First-principles data

Calculations on dwornikite (NiSO₄·H₂O) with PBE+U yield an energy of formation of -1.50 eV/atom.

Calculations on CuCd(SeO3)2 (P21/c) (on the r2SCAN structure) with HSE06 yield a calculated least direct gap of 4.02 eV.

Calculations on niobium iron antimonide (F4̄3m, cubic) with r²SCAN yield a net moment of 0.00 μB/atom.

With vdW-DF2, we obtain for orthorhombic germanium monosulfide a lattice constant a of 11.420 Å, a lattice constant b of 3.774 Å and a lattice constant c of 4.728 Å. Measurements on it find a = 10.494, b = 3.642, c = 4.305 Å (orthorhombic layered, single crystal, 300 K, single-crystal XRD, on the paper's own axes).

With r2SCAN+D4, we obtain for β-silver iodide a lattice constant a of 4.622 Å and a lattice constant c of 7.560 Å. In experiments on it, a = 4.59, c = 7.53 Å (wurtzite, X-ray diffraction).

Calculations on C15 GdRh₂ with AM05 yield a spin moment of Gd of 6.96 μB.

With HSE06, we obtain for NaInTe₂ (I4/mcm, tetragonal) a lattice constant a of 8.358 Å and a lattice constant c of 7.237 Å. Measurements on it find a = 8.33, c = 7.27 Å (diffraction).

Calculations on Ti2InC (P63/mmc) with MS2 yield an energy of formation of -0.74 eV/atom.

Calculations on rock-salt rubidium iodide with revPBE+D3 yield a lattice constant a of 7.382 Å. Experiment gives RbI (Fm-3m) a = 7.34 Å (rock-salt, 298 K, powder X-ray diffraction).

Calculations on monoclinic bismuth iron molybdate with HSE06+D3 (remark: D3 may have made this false) yield a calculated band gap of 3.56 eV.

Calculations on cubic Laves phase LuAl₂ (Fd3̄m, cubic) with PET-MAD (a learned potential that was trained on r2SCAN), at its own relaxed structure and not DFT's yield a volume of 19.2 Å³/atom.

Calculations on Cu2CoSnS4 (I-42m) with AM05 yield a spin moment of Co of 1.77 μB.

Calculations on rock-salt calcium telluride (Fm3̄m, cubic) with SCAN yield an elastic constant C33 of 90.2 GPa, an elastic constant C44 of 20.8 GPa and an elastic constant C66 of 20.8 GPa.

With rVV10, we obtain for alpha-AgGaO2 (R-3m) an isotropic shear modulus of 45.3 GPa, an isotropic Young's modulus of 122 GPa, an isotropic Poisson's ratio of 0.352, an elastic constant C11 of 221 GPa, an elastic constant C12 of 81.2 GPa and an elastic constant C13 of 69.4 GPa.

With HSEsol, we obtain for KAl₃(SO₄)₂(OH)₆ (R3̄m, rhombohedral) a calculated band gap of 7.80 eV.

Calculations on chalcopyrite zinc germanium arsenide (I4̄2d, tetragonal) (based on the r2SCAN crystal structure) with QSGW with the vertex yield a calculated band gap of 1.17 eV. Experiment gives it a band gap of 1.15 eV.

Calculations on Tm₂CdS₄ (Fd3̄m, cubic) with PBEsol (remark: 4f levels left out) yield a calculated least direct gap of 1.01 eV. Experiment gives it a band gap of 2.4 eV (spinel).

Calculations on sapphire (alumina) with HSE06 yield a calculated band gap of 8.16 eV. Measurements on Al2O3 (R-3c) find a band gap of 8.8 eV.

With PBE, we obtain for sillenite bismuth silicon oxide a bulk modulus of 51 GPa. Experiment gives it a bulk modulus of 63 GPa (powder, synchrotron X-ray diffraction under pressure).

With r2SCAN+D3, we obtain for lithium tungstate (R3̄, rhombohedral) a lattice constant a of 14.243 Å and a lattice constant c of 9.506 Å. Measurements on Li2WO4 (R-3) find a = 14.361, c = 9.602 Å (phenakite type, single crystal, X-ray diffraction).

With optB86b-vdW, we obtain for CsCl-type YAu a volume of 22.8 Å³/atom. Measurements on it find a volume of 22.54 Å³/atom (diffraction).

With rev-vdW-DF2, we obtain for alpha-molybdenum disilicide (I4/mmm, tetragonal) a bulk modulus of 206 GPa. As measured, it has a bulk modulus of 210 GPa.

Calculations on defect chalcopyrite mercury gallium selenide with revPBE yield a calculated least direct gap of 0.94 eV. In experiments on it, the smallest direct gap is 1.95 eV (thiogallate, 300 K, optical).

With B3LYP, we obtain for NaCl-type calcium selenide a highest phonon at Γ with LO-TO splitting of 257 cm⁻¹ and a LO phonon at Γ of 257 cm⁻¹. Experimentally, it has a zone-centre LO phonon of 220 cm⁻¹.